Computed values

DD-r2SCANH gives tetragonal Zn2CdMgS4 (P-42m, #111) a theoretical Eg of 3.81 eV.
GGA-PBEsol predicts that tetragonal Ga2TiMg (P4/mmm, #123) (-0.8% strain applied along the [001] axis) has a theoretical Eg of 0.00 eV.
HSE predicts that tetragonal ordered In0.5Ga0.5Ni (P4/mmm, #123) has a theoretical Eg of 0.00 eV.
HSE gives triclinic SnCdCuAgSeS3 (P1, #1) ((010) in-plane biaxial strain of +1.5%) a theoretical Eg of 1.06 eV.
r²SCAN gives orthorhombic AuPtBa2 (Amm2, #38) (external pressure of 3 GPa) a theoretical Eg of 0.00 eV.
HSE gives orthorhombic RuW2 (Cmmm, #65) a theoretical Eg of 0.00 eV.
LDA gives rhombohedral PbK2Se2O8 (R-3m, #166) a theoretical Eg of 3.26 eV.
HSE gives defect stannite ZnGa2Se4 (I-42m) a theoretical Eg of 2.10 eV. When ZnGa2Se4 (I-42m) is measured, the band gap is 2.44 eV (defective stannite, single crystal, 0 K, temperature-dependent optical absorption).
HSE gives Ga3Al2P2As3 (R3m) a theoretical Eg of 1.89 eV.
HLE17 gives tetragonal zirconia ((100) in-plane biaxial strain of +1%) a theoretical Eg of 4.28 eV. Measurements on unstrained ZrO2 (tetragonal, P42/nmc) find a band gap of 5.8 eV.
HSE gives Ag2C (Fm-3m) a theoretical Eg of 0.00 eV.
r²SCAN predicts that SnSi7 (Pm) (on the lattice of GeSi7) has a theoretical Eg of 0.00 eV.
HSE predicts that rhombohedral Ga5InSb6 (R3, #146) has a theoretical Eg of 0.50 eV.
mTASK predicts that 2H-tungsten diselenide (P63/mmc, #194) has a theoretical Eg of 1.50 eV. Measurements on it find a band gap of 1.2 eV (layer-type).
HSE gives cubic AuRhNb6 (Pm-3, #200) a theoretical Eg of 0.00 eV.
HSE predicts that Bi2Ge2O7 (C2/m) (at 12 GPa) has a theoretical Eg of 3.42 eV.